| formula | symmetry | theory | remark | result | experiment |
|---|---|---|---|---|---|
| CsCl-type TmAu | Pm-3m | MS2 | - | lattice parameter a 3.497 angstrom | a = 3.516 Å (CsCl type, 298 K) |
| tetragonal thallium monosulfide | I4/mcm, No. 140 | hybrid DFT (HSE06) | - | lattice parameter a 7.936 angstrom; c-axis length 6.892 angstrom | a = 7.79, c = 6.79 Å (tetragonal) |
| 1T-zirconium diselenide | - | revPBE+D3 | - | lattice parameter a 3.708 angstrom; c-axis length 5.910 angstrom | a = 3.77, c = 6.138 Å (octahedral coordination) |
| double perovskite strontium aluminum niobate | - | RPBE | - | lattice parameter a 7.918 angstrom | a = 7.779 Å (295 K, X-ray powder diffraction) |
| tetragonal Ag$_2$Lu | I4/mmm, No. 139 | MS2 | - | lattice parameter a 3.606 angstrom; c-axis length 9.079 angstrom | a = 3.628, c = 9.113 Å (MoSi2 type) |
| argyrodite-type Ag$_8$SiS$_6$ | Pna2$_1$, No. 33 | rVV10 | it relaxed far from the starting structure | lattice parameter a 15.301 angstrom; cell length b 7.529 angstrom; c-axis length 10.683 angstrom | a = 15.024, b = 7.428, c = 10.533 Å (diffraction, on the paper's own axes) |
| monoclinic magnesium thiogallate | C2/c, No. 15 | PBE0 | - | lattice parameter a 12.923 angstrom; cell length b 22.659 angstrom; c-axis length 6.413 angstrom; lattice angle β 108.37 deg | - |
| RbAuI3 | C2/m | DFT (r2SCAN) | - | lattice parameter a 13.516 angstrom; cell length b 7.999 angstrom; c-axis length 8.834 angstrom; lattice angle β 118.03 deg | a = 13.447, b = 7.873, c = 8.767 Å (single crystal, 200 K, single-crystal X-ray diffraction, on the paper's own axes) |
| C15 Al$_2$Ca | Fd-3m, No. 227 | PBE0 | - | lattice parameter a 8.006 angstrom | a = 8.035 Å (MgCu2 type) |
| fluorite uranium dioxide | - | hybrid DFT (HSE06) | - | lattice parameter a 5.458 angstrom | a = 5.471 Å (fluorite) |
| orthorhombic Lu$_7$CsSe$_{11}$ | Cmce, No. 64 | DFT (PBE) | - | lattice parameter a 16.060 angstrom; cell length b 13.965 angstrom; c-axis length 19.685 angstrom | a = 15.849, b = 13.858, c = 19.509 Å (293 K, diffraction, on the paper's own axes) |
| hexagonal Lu$_5$Si$_3$ | P6$_3$/mcm, No. 193 | DFT (PBEsol) | - | lattice parameter a 8.135 angstrom; c-axis length 6.056 angstrom | a = 8.2, c = 6.142 Å (diffraction) |
| hcp titanium | - | r²SCAN0 | - | lattice parameter a 2.925 angstrom; c-axis length 4.630 angstrom | a = 2.95, c = 4.68 Å (cph) |
| L10 titanium aluminide | - | B3LYP | - | lattice parameter a 2.827 angstrom; c-axis length 4.139 angstrom | TiAl (tetragonal P4/mmm): a = 2.826, c = 4.074 Å (phase in multiphase Dy-doped Ti-Al alloy, XRD Rietveld refinement) |
| NdIr2 | Fd-3m | revTPSS | - | lattice parameter a 7.594 angstrom | a = 7.605 Å (C15 Cu2Mg type) |
| monoclinic copper germanium sulfide | - | r²SCAN+D4 | - | lattice parameter a 6.394 angstrom; cell length b 11.167 angstrom; c-axis length 6.413 angstrom; lattice angle β 109.02 deg | a = 5.3 Å (on the paper's own axes) |
| rhombohedral rubidium chlorate | R3m, No. 160 | PBE+D3 | - | lattice parameter a 6.087 angstrom; c-axis length 8.414 angstrom | a = 6.089, c = 8.174 Å (298 K, X-ray powder diffraction) |
| rutile iron(II) fluoride | - | DFT (PBE) | - | lattice parameter a 4.731 angstrom; c-axis length 3.351 angstrom | a = 4.697, c = 3.309 Å (rutile) |
| orthorhombic Ho$_2$Ba$_3$P$_4$S$_{16}$ | Pbcn, No. 60 | PBE0 | - | lattice parameter a 19.299 angstrom; cell length b 10.370 angstrom; c-axis length 12.694 angstrom | a = 19.088, b = 10.248, c = 12.565 Å (293 K, diffraction, on the paper's own axes) |
| EuZnGeS4 | Fddd | BLYP | - | lattice parameter a 12.558 angstrom; cell length b 21.036 angstrom; c-axis length 21.177 angstrom | a = 12.234, b = 20.398, c = 20.682 Å (296 K, diffraction, on the paper's own axes) |
| ottemannite tin sesquisulfide | - | revPBE+D3 | - | lattice parameter a 8.589 angstrom; cell length b 3.774 angstrom; c-axis length 13.704 angstrom | a = 8.878, b = 3.751, c = 14.02 Å (diffraction, on the paper's own axes) |
| orthorhombic indium vanadate | - | vdW-DF3-opt2 | - | lattice parameter a 5.774 angstrom; cell length b 8.517 angstrom; c-axis length 6.653 angstrom | a = 5.733, b = 8.501, c = 6.559 Å (powder XRD, on the paper's own axes) |
| sperrylite (platinum diarsenide) | - | PBE0 | - | lattice parameter a 5.978 angstrom | a = 5.94 Å (sperrylite, pyrite type, X-ray diffraction) |
| anglesite (PbSO4) | Pnma | AM05 | - | lattice parameter a 8.492 angstrom; cell length b 5.457 angstrom; c-axis length 7.058 angstrom | a = 8.48 Å (synchrotron powder XRD, on the paper's own axes) |